First-principles data

crystal; space group; case; method; remark; result; observed
cubic Co4AgNb; F-43m; -; LDA; -; formation enthalpy -0.06 eV per atom; -
tetragonal MnCs2I5Br; I4mm; -; HSE06; -; cell volume per atom 43.1 Å³/atom; -
HfTi2Te6; P-31m; -1% biaxial strain in the (0001) plane; LDA; -; theoretical Eg 0.00 eV; -
orthorhombic Zr2N; Pnnm; -; PET-MAD-S 1.6 (machine-learned potential); -; cell volume per atom 16.2 Å³/atom; -
Ba2ScRuO6; Fm-3m; -; vdW-DF-cx+U; not the ground state; "density of states within about 0.2 eV of the Fermi energy 0.308 states/eV per atom; spin polarisation in the vicinity of the Fermi level 41.32 %; largest single-site spin moment (m_max) 1.675 Bohr magnetons"; ordered moment = 2.04 μB (for Ru, 3 K, neutron powder diffraction)
RbBaHgAs; F-43m; -; PBEsol; -; cell volume per atom 32.5 Å³/atom; -
rhombohedral TiSiC2; R3m; at 6 GPa; HSEsol; -; theoretical Eg 2.07 eV; -
laitakarite (Bi4Se3); -; -3% uniaxial strain along [1-100]; r²SCAN+D3(BJ); -; "unit cell dimension a 4.184 Å; c-axis length 41.44 Å; crystal density 8.346 g/cm3; ⟨dNN⟩ 2.929 Å; shortest Se–X distance (X in the first shell) 2.861 Å; longest Se–X distance (X = first-shell neighbor) 3.082 Å"; unstrained Bi4Se3 (R-3m): a = 4.27, c = 39.9 Å (single crystal)
trigonal AlInP2; P3m1; at 2 GPa; HSE06; -; theoretical direct gap Eg,dir 2.556 eV; In0.5Al0.5P (zincblende random alloy, F-43m): smallest direct gap = 2.6 eV (film, low-temperature optical absorption)
monoclinic MgAg2GeSe2Te2; C2; on the lattice of Ag2CdGeSe2Te2; TASK; -; theoretical direct gap Eg,dir 0.984 eV; -
Hf2ZrPbO8; I-4; -; PBEsol; -; static relative permittivity 79.3; -
orthorhombic Nb5Si; Cmmm; -; PET-OMat-S (machine-learned potential); -; formation enthalpy -0.19 eV per atom; -
tetragonal GaCuNi2; I-4m2; on the lattice of Ni2CuAl; LDA (VWN); -; theoretical Eg 0.00 eV; -
orthorhombic VCoO3; Cmcm; -; HSE06; -; cell volume per atom 14.0 Å³/atom; -
trigonal Sn2ZrS3Se3; P3m1; -0.75% uniaxial strain along [11-20]; rVV10; -; wavenumber of the lowest-lying optical phonon at the Brillouin zone centre (negative if imaginary) 21.39 1/cm; -
Ca3CdO4; Pmmm; -1% biaxial strain in the (001) plane; r²SCAN+D3(BJ)-ATM; without LO-TO splitting; maximum zone-center phonon frequency (no LO-TO splitting) 473 1/cm; -
BeZnS2; Pmn21; -; HSE06; -; wavenumber of the lowest-lying optical phonon at the Brillouin zone centre (negative if imaginary) 89.10 1/cm; -
Zr3Nb3Ir2; R32; on the lattice of Ti3Nb3Ir2; WC; -; density of states within about 0.2 eV of the Fermi energy 0.743 states/eV per atom; -
Ba2MgSeO6; Fm-3m; -; r2SCAN; -; "crystal density 6.223 g/cm3; ⟨dNN⟩ 2.062 Å; unit cell dimension a 7.968 Å; mean distance between the magnesium site and the 6 closest atoms 2.152 Å"; -
PdAg; Fddd; -; HSE06; -; theoretical Eg 0.00 eV; -
trigonal HgMg3S2Te2; P3m1; -; optB88-vdW; -; hole effective mass mh* harmonically averaged over directions 0.231 m_0; -
Rb2AgF3; Immm; -; PBEsol; -; formation enthalpy -2.03 eV per atom; -
ZrSeS; Cm; -; r²SCAN+D3(BJ); -; "mean bond length at the S site for 3-fold coordination 2.570 Å; mean bond length at the Se site for 3-fold coordination 2.683 Å"; -
Pd3PtNi4Ge2Si2; I4mm; -; r2SCAN; -; "crystal density 10.08 g/cm3; ⟨dNN⟩ 2.340 Å; unit cell dimension a 5.058 Å; c-axis length 12.24 Å; mean bond length at the Pt site for 13-fold coordination 2.832 Å; mean bond length at the Pd site for 13-fold coordination 2.799 Å"; -